According to GW (G₀W₀@r2SCAN), Al5P2AsBi2 (space group I-4m2, No. 119) (with the lattice vectors of Al5P2AsSb2) has a calculated band gap Eg of 1.06 eV.
According to rVV10, TiNb2Au9 (space group P-3m1) has a calculated band gap Eg of 0.00 eV.
According to r2SCAN meta-GGA, Ga4NAs2Sb (space group I-42m, No. 121) (1 GPa) has a calculated band gap Eg of 0.68 eV.
According to GGA-PBEsol, LaPd2As2 (space group Fmmm) has a calculated band gap Eg of 0.00 eV. Experimentally, LaPd2As2 (collapsed 122 structure) has a band gap of 0 eV (a metal, no gap).
According to HISS, Cu3Au-type HfIr3 has a calculated band gap Eg of 0.00 eV.
At the WC level, the strontium hafnium aluminum oxide Sr2HfAlO6 (space group Fm-3m, No. 225) shows a calculated band gap Eg of 0.00 eV.
According to TASK, Al2PNbO8 (space group Cmmm, No. 65) has a calculated band gap Eg of 2.04 eV.
At the rVV10 level, Nb8TeS3 (space group I4mm) shows a calculated band gap Eg of 0.00 eV.
According to optB88-vdW, TiNbGe (space group P4/nmm) has a calculated band gap Eg of 0.00 eV.
At the HISS level, the lithium niobium oxide LiNb3O8 (space group C2/c, No. 15) shows a calculated band gap Eg of 5.25 eV. In the lab, LiNb3O8 (P21/c) shows a band gap of 3.71 eV (powder, diffuse reflectance).
At the HISS+SOC level, CsHS (space group P21/m, No. 11) shows a calculated band gap Eg of 4.69 eV.
According to GGA-PBEsol, ZnAl4Si (space group I41/amd) has a calculated band gap Eg of 0.00 eV.
According to PBEsol0, RaSrPd2O6 (space group P3m1) has a calculated band gap Eg of 4.08 eV.
At the HSE06 hybrid DFT level, KLiTlTaSe4 (space group I222, No. 23) shows a calculated band gap Eg of 2.87 eV.
At the r2SCAN meta-GGA level, CaF2-type PtAl2 (sheared by +3.38% between the [001] and [110] axes) shows a calculated band gap Eg of 0.00 eV. Experiment gives unstrained PtAl2 (Fm-3m) a band gap of 0 eV (a metal, no gap).
At the mBJ level, NaFeS3 (space group R-3) (+2% biaxial strain in the (0001) plane, other dimensions held) shows a calculated band gap Eg of 0.00 eV.